Computed values

Ge2Si in Pm, neutral Si vacancy (site 4 of 4), 24-atom cell by PBE (remark: doubtful) → net spin moment of the cell 0.140 μB, largest spin moment on one atom 0.009 μB
Pt3Cd in Pm-3m by PBEsol → formation energy -0.16 eV/atom
MgZn4O5 in R3m, neutral Zn vacancy (site 2 of 4), 30-atom cell by PBEsol → mean outward shift of the defect site's first shell of neighbours 0.216 Å, largest shift of a host atom 0.236 Å
wulfenite (lead(II) molybdate) by SCAN → calculated widest gap near the Fermi level 2.993 eV, calculated gap between filled and empty levels 2.993 eV
Si2CGe in P63mc, C-site B, substituted fraction x = 1/8 by r2SCAN → density of states within about 0.4 eV of the Fermi level 0.128 states/eV per atom
Al2SeS in R3m, sheet, 4 layers by PBE+D3(BJ) → mean distance to the nearest neighbour 2.382 Å, height between the outermost atoms 28.77 Å, mean spacing of the layers 7.986 Å
SnSi2Ge3 in P3m1 by PBEsol → density of states within about 0.4 eV of the Fermi level 0.091 states/eV per atom
CaCd3Si in P4/nmm by rSCAN → density of states within about 0.4 eV of the Fermi level 0.346 states/eV per atom
ordered InSe0.75S0.25 in Cm by r2SCAN+rVV10 → calculated smallest direct gap 0.896 eV
Sn2GeSeTe2 in P3m1, neutral interstitial Se, supercell of 24 atoms by rSCAN → calculated widest gap near the Fermi level 0.288 eV, calculated gap between filled and empty levels 0.288 eV
ZnSnO3 in C2/m, (001) surface, 22.6 Å film by PBEsol → surface energy 0.92 J/m2
NbSnS4 in P2/m by PBE+D3(BJ) → density of states within about 0.2 eV of the Fermi level 0.442 states/eV per atom, shear modulus (Hill average) 26.30 GPa, Young's modulus (Hill average) 64.36 GPa
chalcopyrite zinc silicon phosphide in I-42d, (110) surface plane, t_film = 17.2 Å by HSE06@PBE → calculated band gap 1.62 eV [experiment: bulk ZnSiP2 (I-42d): band gap = 2.13 eV (77 K, pseudodirect or indirect, weak, E perpendicular to c, possibly defect-related, absorption)]
alpha-germanium monoselenide, two-dimensional structure, 2 layers thick by HSE06@PBE → ionization potential 4.77 eV [experiment: GeSe (orthorhombic layered, Pnma): ionisation energy = 5.48 eV (XPS)]
wurtzite silicon carbide, (10-10) surface plane, 8.0 Å thick hydrogen-passivated film by HSE06@PBE → calculated band gap 3.99 eV [experiment: bulk SiC (2H, P63mc): band gap = 3.2 eV]
SnGeSb4Te8 in C2/m, two-dimensional structure, number of layers: 1 by GLLB-SC → calculated band gap 0.99 eV
Ni3Cu3Al2 in R-3m, (11-20) surface plane, t_film = 10.2 Å by PBE → surface energy 1.63 J/m2
ordered AlP0.5As0.5 in R3m, (11-20) surface plane, t_film = 5.9 Å by PBE+D3(BJ) → ionization potential 5.44 eV
CuCrS2 in R3m, (11-20) surface, 5.2 Å film by PBEsol → mean distance to the nearest neighbour 2.232 Å, distance between the film's outermost nuclei 3.686 Å, shortest distance between two atoms 2.175 Å
Ti2OS2 in P-6m2, (11-20) surface, 6.7 Å film by PBE → work function 4.03 eV
SnGeSi in P3m1, Al substituting for Sn (next to 4 Ge), 1 in 8 by r2SCAN → lattice constant a 4.119 Å, lattice constant c 10.28 Å, mean distance from the doped site to its 4 nearest neighbours 2.458 Å, change in volume per atom -1.948 %
In2AlGaO6 in R3, neutral Ga-site vacancy, supercell of 40 atoms by PBE → mean outward shift of the defect site's first shell of neighbours 0.211 Å, largest shift of a host atom 0.262 Å
In3GaSbP3 in R3m by MACE-MPA-0 (machine-learned potential) → longitudinal speed of sound in a polycrystal 4.447 km/s, transverse speed of sound in a polycrystal 2.333 km/s, elastic Debye temperature 257.9 K
K2BiNbO6 in Fm-3m by PW91 (remark: doubtful: it includes the strain energy of another functional's geometry) → formation energy -1.82 eV/atom
iron rhodium, thin film exposing the (110) face, ~10 Å thick, outermost Fe replaced by Zr by LDA → work function 3.77 eV
Ge2SSe in Pmc21, sheet, 4 layers by rev-vdW-DF2 (remark: doubtful) → ionization potential 4.47 eV [experiment: Ge2SSe (alloy, Pnma): ionisation energy = 5.6 eV (XPS)]
double perovskite strontium magnesium tungstate in I4/m by HSE06@PBE → calculated band gap 4.85 eV [experiment: optical gap = 3.6 eV (at room temperature, from the onset of optical absorption)]
Ta3CN2 in Amm2, (010) surface plane, t_film = 13.5 Å by r2SCAN → work function 4.60 eV
Al4PAs2Sb in P-42m, P-site Si, substituted fraction x = 1/8 by SevenNet-0 (machine-learned potential) → substitution energy 1.50 eV
NaCu4O4 in P-3m1 by SCAN → calculated band gap 0.00 eV
BaSrF2Cl2 in Imma, (110) surface plane, t_film = 4.3 Å by PBE → mean distance to the nearest neighbour 2.616 Å, distance between the film's outermost nuclei 3.251 Å, shortest distance between two atoms 2.425 Å
Ag3Sn, thin film exposing the (100) face, ~7 Å thick, outermost Ag replaced by Cu by PBE → mean distance to the nearest neighbour 2.714 Å, height between the outermost atoms 4.940 Å, distance from a replaced site to the nearest atom of the rest of the film 2.696 Å